First-principles data

PuGa3 [Pm-3m, no. 221] | PET-OMat-S (machine-learned potential) | Debye temperature from elastic constants 249.7 K
MgIrRuNiC [Pmmm, no. 47] | DFT-PBEsol | Debye temperature from elastic constants 468.6 K
NiO2F [C2221, no. 20] | DFT-PBEsol | Debye temperature from elastic constants 480.5 K
LaRhH6 [R-3m, no. 166] | DFT-PBEsol | Debye temperature from elastic constants 455.3 K
Y4CoIrPd [P2/m, no. 10] | DFT (r2SCAN) | Debye temperature from elastic constants 256.7 K
NiAlAsSe [R3m] | DFT (r2SCAN) | Debye temperature from elastic constants 250.1 K
PtBi2 [C2/m, no. 12] | DFT (r2SCAN) | Debye temperature from elastic constants 100.7 K [measured: PtBi2 (cubic beta phase, Pa-3): Debye temperature = 199 K (single crystal, calorimetric, relaxation calorimetry)]
MoPO4 [Cmcm, no. 63], at 15 GPa | DFT-PBEsol (remark: not the ground state) | Debye temperature from elastic constants 550.0 K
kotulskite (PdTe) [P63/mmc, no. 194] | BEEF-vdW | Debye temperature from elastic constants 171.6 K [measured: Debye temperature = 213 K (NiAs-type hexagonal, single crystal, calorimetric, low-temperature specific heat)]
TaPt3 [Pmmn, no. 59] | hybrid DFT (HSE06) | Debye temperature from elastic constants 293.3 K
IrSi [P63/mmc, no. 194] | DFT-PBEsol | Debye temperature from elastic constants 346.2 K
Pt2ZnSi2 [C2/m, no. 12] | hybrid DFT (HSE06) | Debye temperature from elastic constants 335.6 K
SnGeSi8 [Imm2, no. 44] | PET-MAD-S 1.6 (machine-learned potential) | Debye temperature from elastic constants 460.8 K
Nb2WAl [P4/mmm, no. 123] | DFT-PBEsol | Debye temperature from elastic constants 364.9 K
Rb4Mg2SnSi [Amm2, no. 38], on the lattice of Cs4Mg2SnSi | DFT (r2SCAN) | Debye temperature from elastic constants 129.6 K
Pd2AuIn [P4/mmm, no. 123] | DFT (r2SCAN) | Debye temperature from elastic constants 272.2 K
NbNiMo4 [Cmmm, no. 65] | DFT-PBEsol | Debye temperature from elastic constants 379.0 K
TiNb2Ga3 [Cmmm, no. 65] | DFT (r2SCAN) | Debye temperature from elastic constants 366.2 K
W2Ru5Cu [Amm2] | DFT (r2SCAN) | Debye temperature from elastic constants 450.4 K
hcp Cu [P63/mmc] | DFT (r2SCAN) | Debye temperature from elastic constants 358.9 K [measured: Cu (fcc, Fm-3m): Debye temperature = 342 K (0 K, calorimetric)]
WMoCo2 [P4/mmm] | DFT (r2SCAN) | Debye temperature from elastic constants 457.3 K
Nb2Rh2TlSb [I-42d] | DFT (r2SCAN) | Debye temperature from elastic constants 307.8 K
Pu3Ge [P4mm] | DFT-PBEsol | Debye temperature from elastic constants 192.3 K
NbS [I41md, no. 109] | PET-MAD-S 1.6 (machine-learned potential) | Debye temperature from elastic constants 421.5 K